Computed values

Y4N3 (I4/mmm, No. 139) / TPSS / calculated electronic band gap: 0.0 eV
Co2Al5 (R-3m), (11-20) surface, 6.9 Å film / PBEsol+DMFT / calculated electronic band gap: 0.0 eV
CdHg2S3 (Cc, No. 9), (010) face, 18.6 Å film / HSE / calculated electronic band gap: 1.3 eV
V2MoS6 (C2/m, No. 12) / HSE12s / calculated electronic band gap: 0.0 eV
MgZn4S4Te (R3m, No. 160), (11-20) face, 5.9 Å film / PBEsol+D3(BJ) / calculated electronic band gap: 2.4 eV
Pt4AgCu5, (101) surface slab, about 8 Å thick ({501} on the underlying tetragonal axes) / HSE / calculated electronic band gap: 0.0 eV
Ir3InAl2 (P4/mmm, No. 123), (110) face, 4.2 Å film / r²SCAN / calculated electronic band gap: 0.0 eV
Ba2PtCuZn6 (R-3m), (11-20) surface, 9.9 Å film / HSE12s / calculated electronic band gap: 0.0 eV
WMo2Cr (P4mm, No. 99) / HLE17 / calculated electronic band gap: 0.0 eV
BaSrAl4S4Se4 (C222, No. 21) / HSE / calculated electronic band gap: 4.4 eV
K2NaScF6, (100) film, about 12 Å thick / DFT-LDA / calculated electronic band gap: 4.9 eV
Ta8Pt (I4/mmm), (100) surface, 4.8 Å film / HSE / calculated electronic band gap: 0.0 eV
PdAgZn2 (P4/mmm, No. 123), (110) face, 8.0 Å film / r²SCAN / calculated electronic band gap: 0.0 eV
HfPo (Fm-3m), (001) surface, 8.9 Å film / HSE / calculated electronic band gap: 0.0 eV
Ru4RhPt3 (P4mm, No. 99), (110) face, 9.5 Å film / HISS / calculated electronic band gap: 0.0 eV
U2Pt2In (P4_2/mnm, No. 136), (100) face, 14.8 Å film / r²SCAN / calculated electronic band gap: 0.0 eV [experiment: bulk U2Pt2In (P42/mnm): band gap = 0 eV (metallic, no gap)]
Zr2PtGe (P2_1/m, No. 11), (010) face, 5.9 Å film / HSE / calculated electronic band gap: 0.0 eV
Mg2Hf2Pt3 (R-3m, No. 166), (10-11) face, 3.9 Å film / r2SCAN+D3(BJ)-ATM / calculated electronic band gap: 0.0 eV
Cd4HgSeTe4 (Cm, No. 8), (010) face, 6.8 Å film / HISS / calculated electronic band gap: 2.3 eV
LaZr2Sn (Cmcm, No. 63), (001) face, 8.8 Å film / r²SCAN / calculated electronic band gap: 0.0 eV
CaCu2O3 (Pmmn), (100) surface, 4.1 Å film / HSE / calculated electronic band gap: 1.1 eV
MnFe3Ni2 (P4mm) / HSE12s / calculated electronic band gap: 0.0 eV
Ta5Rh4Pt (P4/mmm, No. 123) / GGA-PBEsol / calculated electronic band gap: 0.0 eV
HfSn4SSe9 (Cm, No. 8), two-dimensional crystal, 2 layers / HSE06+D3 / calculated electronic band gap: 1.0 eV